We ran r²SCAN+D3(BJ) on C<sub>5</sub>H<sub>6</sub>N<sub>2</sub>O<sub>5</sub> in P-1, #2 (biaxial ε<sub>∥</sub> = -1.2%, (001) plane) and found that its lattice constant a is 5.727 Å, its lattice constant b is 6.544 Å, its lattice constant c is 9.513 Å, its density is 1.819 g/cm³, its mean distance to the nearest neighbour is 1.112 Å and its shortest distance from C to its first shell of neighbours is 1.078 Å. In the lab, C5H6N2O5 (P-1) shows a = 5.899, b = 6.929, c = 9.592 Å (single crystal, 298 K, single-crystal X-ray diffraction, on the paper's own axes).
We ran r²SCAN on MgScRhPt in F-43m, #216 and found that its lattice constant a is 6.350 Å, its density is 9.526 g/cm³ and its mean distance to the nearest neighbour is 2.750 Å.
When B<sub>5</sub>N<sub>3</sub>As<sub>2</sub> in Cm, #8 (biaxial ε<sub>∥</sub> = -2%, (001) plane) is calculated with r²SCAN, the lattice constant a is 9.363 Å, the lattice constant b is 2.849 Å, the lattice constant c is 7.169 Å, the density is 4.855 g/cm³, the mean distance to the nearest neighbour is 1.662 Å and the shortest distance from As to its first shell of neighbours is 1.936 Å.
We ran HSE06 on BiInCs₂I₆ in Fm3̄m, no. 225 (+1.5% biaxial strain in the (111) plane) and found that its lattice constant a is 12.70 Å, its density is 4.382 g/cm³, its mean distance to the nearest neighbour is 3.345 Å, its shortest distance from Bi to its first shell of neighbours is 3.077 Å, its longest distance from Bi to its first shell of neighbours is 3.077 Å and its strain normal to the (111) plane is -1.709 %.
When Ta<sub>2</sub>GaC MAX phase in P6<sub>3</sub>/mmc, #194 is calculated with r²SCAN, the lattice constant a is 3.108 Å, the lattice constant c is 13.58 Å, the density is 12.97 g/cm³, the mean distance to the nearest neighbour is 2.336 Å, the shortest distance from Ta to its first shell of neighbours is 2.179 Å and the longest distance from Ta to its first shell of neighbours is 2.179 Å. When it is measured, a = 3.1, c = 13.57 Å (MAX phase) and the density is 13.05 g/cm³ (theoretical density from lattice parameters).
We ran PBEsol on Na<sub>2</sub>YBiTe<sub>4</sub> in P2/m, #10 and found that its lattice constant a is 7.661 Å, its lattice constant b is 4.401 Å, its lattice constant c is 7.879 Å, its density is 5.640 g/cm³, its mean distance to the nearest neighbour is 3.115 Å and its β of the conventional cell is 108.8 °.
When Mn<sub>4</sub>CoAl<sub>5</sub> in P4/mmm, #123 (biaxial ε<sub>∥</sub> = -0.5%, (001) plane) is calculated with r²SCAN, the lattice constant a is 2.739 Å, the lattice constant c is 17.25 Å, the density is 5.308 g/cm³, the mean distance to the nearest neighbour is 2.573 Å, the shortest distance from Mn to its first shell of neighbours is 2.620 Å and the longest distance from Mn to its first shell of neighbours is 2.739 Å.
When Li<sub>2</sub>WF<sub>6</sub> in P-31m, #162 (P-31m ordering, 67% unlike pairs) is calculated with r²SCAN, the lattice constant a is 4.874 Å, the lattice constant c is 4.590 Å, the density is 5.482 g/cm³ and the mean distance to the nearest neighbour is 1.983 Å.
We ran r²SCAN on Y<sub>3</sub>TaO<sub>7</sub> in Cmcm, #63 (biaxial ε<sub>∥</sub> = -1%, (010) plane) and found that its lattice constant a is 7.336 Å, its lattice constant b is 10.57 Å, its lattice constant c is 7.397 Å, its density is 6.483 g/cm³, its mean distance to the nearest neighbour is 2.086 Å and its shortest distance from Ta to its first shell of neighbours is 1.972 Å.
We ran r²SCAN on Pb4STe3 in R-3m and found that its lattice constant a is 4.523 Å, its lattice constant c is 88.45 Å, its density is 7.907 g/cm³, its mean distance to the nearest neighbour is 3.183 Å, its shortest distance from Te to its first shell of neighbours is 3.245 Å and its longest distance from Te to its first shell of neighbours is 3.257 Å.
When Sc<sub>6</sub>WO<sub>12</sub> in R-3, #148 is calculated with HSE06, the lattice constant a is 9.256 Å, the lattice constant c is 8.738 Å, the density is 4.960 g/cm³, the mean distance to the nearest neighbour is 1.994 Å, the shortest distance from O to its first shell of neighbours is 1.916 Å and the longest distance from O to its first shell of neighbours is 2.216 Å. As measured, Sc6WO12 (R-3) has a = 9.326, c = 8.826 Å (diffraction).
When In<sub>2</sub>Al<sub>3</sub>P<sub>5</sub> in R3m, #160 (biaxial ε<sub>∥</sub> = -2%, (0001) plane) is calculated with PBEsol, the lattice constant a is 3.902 Å, the lattice constant c is 49.44 Å, the density is 3.558 g/cm³, the mean distance to the nearest neighbour is 2.396 Å, the shortest distance from P to its first shell of neighbours is 2.349 Å and the longest distance from P to its first shell of neighbours is 2.537 Å.
We ran r²SCAN on CuGeF4 in C2/c (at 3 GPa) and found that its lattice constant a is 6.912 Å, its lattice constant b is 10.97 Å, its lattice constant c is 4.980 Å, its density is 4.662 g/cm³, its mean distance to the nearest neighbour is 1.925 Å and its shortest distance from F to its first shell of neighbours is 1.849 Å.
When WSTe in Cm, #8 is calculated with r²SCAN+rVV10, the lattice constant a is 27.91 Å, the lattice constant b is 3.345 Å, the lattice constant c is 5.769 Å, the density is 8.642 g/cm³, the mean distance to the nearest neighbour is 2.511 Å and the β of the conventional cell is 101.4 °.
We ran HSE06 on MgCdZn<sub>3</sub>Se<sub>5</sub> in Imm2, #44 and found that its lattice constant a is 4.113 Å, its lattice constant b is 4.113 Å, its lattice constant c is 29.34 Å, its density is 4.869 g/cm³ and its mean distance to the nearest neighbour is 2.503 Å.
We ran r²SCAN on Pb<sub>4</sub>GeS<sub>5</sub> in I4, #79 (biaxial ε<sub>∥</sub> = -1.6%, (001) plane) and found that its lattice constant a is 9.144 Å, its lattice constant c is 5.983 Å, its density is 7.049 g/cm³, its mean distance to the nearest neighbour is 2.744 Å, its shortest distance from Pb to its first shell of neighbours is 2.891 Å and its longest distance from Pb to its first shell of neighbours is 3.072 Å.